Simulation summary

orthorhombic Ta$_8$Cd$_2$C$_4$AsP (Imm2) by DFT (r2SCAN) => average volume per atom 14.8 Å^3/atom
tetragonal Fe$_2$PtB$_2$ (P4/mbm) by SevenNet-l3i5 (machine-learned potential) => average volume per atom 9.9 Å^3/atom
tetragonal CeAgAs$_2$ (P4/nmm) by MACE-MPA-0 (machine-learned potential) => average volume per atom 21.6 Å^3/atom; vs observed: volume = 21.88 Å³/atom (diffraction)
Nb5Te4 (I4/m) by PET-MAD-S 1.6 (machine-learned potential) => average volume per atom 22.4 Å^3/atom; vs observed: volume = 21.63 Å³/atom (diffraction)
monoclinic Sr$_2$Ag$_2$ZrSe$_5$ (C2/m) by DFT (PBEsol) => average volume per atom 24.5 Å^3/atom
orthorhombic BaSr$_3$Pd (Cmc2$_1$) by PET-MAD-S 1.6 (machine-learned potential) => average volume per atom 47.6 Å^3/atom
rhombohedral TaIrCu$_3$Ni (R3m) by DFT (r2SCAN) => average volume per atom 12.4 Å^3/atom
tetragonal cadmium telluride (CdTe) (P4$_2$/mnm) by DFT (PBEsol) => average volume per atom 36.1 Å^3/atom; vs observed: CdTe (F-43m): volume = 34.01 Å³/atom (diffraction)
In2Ga2Te3S3 (Cm) by SevenNet-l3i5+D3(BJ) (machine-learned potential) => average volume per atom 26.6 Å^3/atom
monoclinic Sr$_3$Au$_2$Ga$_4$ (C2/m) by DFT (PBEsol) => average volume per atom 23.9 Å^3/atom
AgIrAu10 (P-1) by DFT (PBEsol) => average volume per atom 16.7 Å^3/atom
orthorhombic La$_4$RhAg$_3$ (Pmm2) by DFT (r2SCAN) => average volume per atom 27.6 Å^3/atom
rutile SnO2 (P42/mnm) by rigid-ion Morse (force field) => average volume per atom 12.0 Å^3/atom; vs observed: volume = 11.97 Å³/atom (diffraction)
monoclinic Co$_5$Rh$_2$Ni (Cm) by SevenNet-l3i5 (machine-learned potential) => average volume per atom 11.9 Å^3/atom
tetragonal Ir$_5$InAl$_4$ (P4/mmm) by DFT (r2SCAN) => average volume per atom 14.1 Å^3/atom
monoclinic In$_4$Sb$_2$Te$_9$ (C2/m) by r²SCAN+D3(BJ) => average volume per atom 32.0 Å^3/atom
HfTiMoPd (P4mm) by mBEEF => average volume per atom 16.5 Å^3/atom
orthorhombic CaAgSb (Pnma) by r²SCAN+D3(BJ)-ATM => average volume per atom 24.5 Å^3/atom; vs observed: volume = 24.75 Å³/atom (diffraction)
CoCu7Al2 (Pm) by DFT (PBEsol) => average volume per atom 11.9 Å^3/atom
tetragonal K$_2$MgSnS$_4$ (I$\bar{4}$2m) by DFT (r2SCAN) => average volume per atom 25.1 Å^3/atom
rhombohedral MgNi$_4$Ga$_3$ (R$\bar{3}$m) by SevenNet-l3i5 (machine-learned potential) => average volume per atom 12.7 Å^3/atom
Cs2RbAg3As2 (R-3m) by PET-MAD-S 1.6+D3(BJ) (machine-learned potential) => average volume per atom 31.6 Å^3/atom
monoclinic barium indate (Ba$_2$In$_2$O$_5$) (C2/m) by DFT (PBEsol) => average volume per atom 16.9 Å^3/atom; vs observed: Ba2In2O5 (Ima2): volume = 16.97 Å³/atom (diffraction)
ScSbS3 (P21/m) by DFT (LDA) => average volume per atom 21.7 Å^3/atom